{"formula": "Cu3In", "sg": "P-3m1", "xc": "WC", "V/N [Å³ per atom]": 14.3}
{"formula": "C5Nb3Ta2", "sg": "Amm2, No. 38", "case": "lattice parameters set to Ta2Nb3N5 values", "xc": "DFT-r2SCAN", "DOS within ~0.2 eV of E_F [states/eV per atom]": 0.716}
{"formula": "TiNbCuRuAl4", "sg": "P-4m2", "case": "-1.5% uniaxial strain along [100]", "xc": "PET-OMAD-S (machine-learned potential)", "E_strained − E_unstrained [meV per atom]": 0.609, "tension-positive uniaxial stress [GPa]": -0.672}
{"formula": "CdO2Zn", "sg": "R3m, No. 160", "case": "under biaxial strain of -0.5% in the (0001) plane", "xc": "DFT-PBEsol", "cell length a [Å]": 3.338, "cell parameter along the c axis [Å]": 17.04, "crystallographic density D_x [g/cm3]": 6.358, "mean nearest-neighbour distance [Å]": 2.010, "d_min(Cd–first shell) [Å]": 2.153, "maximum first-shell Cd–neighbour separation r_max [Å]": 2.177}
{"formula": "HfOSe", "case": "sheet, under an in-plane biaxial strain of +2%", "xc": "HSE06@PBE", "computed direct gap E_g,dir [eV]": 2.856}
{"formula": "Br6CrV", "case": "sheet, lattice parameters set to VCrCl6 values", "xc": "DFT-PBEsol", "mean nearest-neighbour distance [Å]": 2.458, "thickness between the outermost atoms [Å]": 2.960, "mean distance d_avg of the 2 nearest atoms from the Br site [Å]": 2.466}
{"formula": "CdS2TeZn2", "sg": "Imm2, No. 44", "case": "lattice parameters set to MgZn2S2Te values", "xc": "HSE06@PBE", "computed direct gap E_g,dir [eV]": 1.497}
{"formula": "CSi", "sg": "P63/mmc, No. 194", "case": "at 8 GPa", "xc": "vdW-DF2", "remark": "without LO-TO splitting", "highest optical phonon frequency at Γ [cm-1]": 1013, "lab value": "CSi (3C (zinc blende), F-43m) at ambient pressure: highest zone-centre phonon 797.5 cm⁻¹ (292 K, FTIR reflectance)"}